{"compound": "IrGa", "space_group": "P6_3/mmc", "observed": "IrGa (Pm-3m): formation enthalpy = -86.6 kJ/mol (298 K, direct synthesis calorimetry)", "method": "TM", "ΔHf [eV per atom]": -0.12}
{"compound": "TiRu3", "space_group": "Pm-3m", "method": "RPA@r2SCAN", "ΔHf [eV per atom]": -0.18}
{"compound": "V4CrTe4", "space_group": "I4/m", "method": "BLYP", "remark": "doubtful: it includes the strain energy of another functional's geometry", "ΔHf [eV per atom]": -0.20}
{"compound": "Mo3Mn2", "space_group": "P4/mmm", "method": "DFT-r2SCAN", "remark": "doubtful", "ΔHf [eV per atom]": 0.17}
{"compound": "InScB2N4", "space_group": "I-42m", "method": "RPA@r2SCAN", "ΔHf [eV per atom]": -0.43}
{"compound": "Sr2Pt3AuSn4", "space_group": "P-4m2", "method": "DFT-r2SCAN", "ΔHf [eV per atom]": -0.80}
{"compound": "BaNiF6", "space_group": "R-3m", "method": "DFT-r2SCAN", "ΔHf [eV per atom]": -2.76}
{"compound": "BaTaAs2", "space_group": "P63/mmc", "method": "RPA@r2SCAN", "ΔHf [eV per atom]": -0.74}
{"compound": "ZrO2", "space_group": "P42/nmc", "observed": "ZrO2 (phase not stated): formation enthalpy = -1098 kJ/mol (298.15 K)", "method": "SevenNet-0 (machine-learned potential)", "ΔHf [eV per atom]": -3.33}
{"compound": "Pb2YSbO6", "space_group": "Fm-3m", "method": "DFT-r2SCAN", "ΔHf [eV per atom]": -2.08}
{"compound": "CrFeB4", "space_group": "P6/mmm", "method": "MS-PBEl", "remark": "doubtful", "ΔHf [eV per atom]": -0.17}
{"compound": "Pb3HfMn2O9", "space_group": "P-3m1", "method": "DFT-HSE06", "ΔHf [eV per atom]": -1.79}
{"compound": "La3Ag2NiGa2Sn", "space_group": "Ima2", "method": "r2SCAN+rVV10", "ΔHf [eV per atom]": -0.53}
{"compound": "TaV3Cu4", "space_group": "Pmm2", "method": "DFT-r2SCAN", "ΔHf [eV per atom]": 0.10}
{"compound": "C6H12N2S4Sn", "space_group": "C2/c", "method": "DFT-HSE06", "remark": "doubtful: it includes the strain energy of another functional's geometry", "ΔHf [eV per atom]": -0.13}
{"compound": "Ag7Bi3", "space_group": "C2/m", "method": "DFT-HSE06", "ΔHf [eV per atom]": 0.05}
{"compound": "CuAsSe", "space_group": "P2_1/m", "method": "DFT-HSE06", "remark": "doubtful: it includes the strain energy of another functional's geometry", "ΔHf [eV per atom]": 0.07}
{"compound": "WPd4Ag", "space_group": "Pmmm", "method": "MACE-MPA-0 (machine-learned potential)", "ΔHf [eV per atom]": -0.06}
{"compound": "Mn5Ge", "space_group": "P-62m", "method": "DFT-r2SCAN", "ΔHf [eV per atom]": 0.39}
{"compound": "GeZr3O8", "space_group": "P-4m2", "method": "DFT (LDA)", "remark": "doubtful: it includes the strain energy of another functional's geometry", "ΔHf [eV per atom]": -3.26}
{"compound": "Zr3MnAl3Si2", "space_group": "P-62m", "method": "DFT-PBEsol", "ΔHf [eV per atom]": -0.65}
{"compound": "Sr2Fe4GeP3", "space_group": "Amm2", "method": "DFT-r2SCAN", "ΔHf [eV per atom]": -0.56}
{"compound": "LiLa2AgO2Te2", "space_group": "P-4m2", "method": "r2SCAN+D4", "remark": "doubtful: it includes the strain energy of another functional's geometry", "ΔHf [eV per atom]": -2.37}
{"compound": "Ag2Al2S3Te", "space_group": "C2", "method": "SCAN", "remark": "doubtful: it includes the strain energy of another functional's geometry", "ΔHf [eV per atom]": -0.77}